Computed values

As measured, Fe0.5Ni0.5 (alloy, Fm-3m) has a saturation moment per atom of 1.65 μB (magnetisation). When NiFe (C2/m, #12) is calculated with DFT (PBEsol), the net magnetic moment is 1.57 μB/atom. When NaBaZrBiO6 (P42/mmc) is calculated with HSE06@PBE, the theoretical band gap is 2.75 eV.